compound	symmetry	case	functional	remark	theoretical band gap [eV]	measured
Al₅PAs₃Sb	Imm2	-	r²SCAN	-	1.45	-
sodium silver selenide (Na₃Ag₅Se₄)	P4̄3m	-	HSE03	-	0.47	-
beta′-AgZn	Pm-3m	-	vdW-DF2	-	0.00	AgZn (phase not stated): band gap 0 eV (metallic, no gap)
indium gallium phosphide (In₄GaP₅)	R3m	(112̄0) slab, 6.1 Å film	r²SCAN+D3(BJ)-ATM	-	0.88	bulk Ga0.2In0.8P (alloy, F-43m): band gap 1.54 eV (single crystal, 300 K, direct, absorption)
silver aluminum telluride (AgAlTe₂)	Fdd2	-	MS2	-	1.58	AgAlTe2 (chalcopyrite, I-42d): band gap 2.27 eV (300 K)
layered hexagonal AlN	-	(101̄0) slab, 5.7 Å film	HSE06@PBE	-	2.87	bulk AlN (wurtzite, P63mc): band gap 6.2 eV (300 K, direct)
Al₄AsP₃	P4̄3m	-	rev-vdW-DF2	-	1.36	-
Si2GeN4	P21/m	-	HSE06@PBE	-	4.97	-
zinc-blende GaN	F-43m	(110) surface, 7.9 Å film	GGA-PBEsol	-	1.54	bulk GaN (zincblende, F-43m): band gap 3.28 eV
nickel silicide (NiSi)	Pmmn	(110) slab, 8.9 Å film	PW91	-	0.00	bulk NiSi (Pnma): band gap 0 eV (metallic, no gap)
SnGeSeTe	P2₁/m	isolated sheet, 1 layer	LDA (VWN)	-	0.77	-
In₅GaBAlP₈	Pm	-	HSE06@PBE	-	1.14	-
titanium platinum germanide (TiPtGe₂)	Pmn2₁	(100) slab, 3.7 Å film	r²SCAN	doubtful: the gap is so narrow that the bands may be crossed or inverted	0.03	-
RuCoSi2	P21	(001) surface, 13.7 Å film	r²SCAN	-	0.00	-
bismuth telluride (Bi₂Te₃)	R3̄m	isolated sheet, 3 layers	HSE06@PBE	-	0.72	Bi2Te3 (R-3m): band gap 0.1 eV (film, 2 layers, Scanning tunnelling spectroscopy)
quartz (SiO₂)	P3₂21	(0001) slab, 9.1 Å film	HSE06@PBE	-	5.64	bulk SiO2 (quartz, P3121): band gap 9.0 eV (approximate)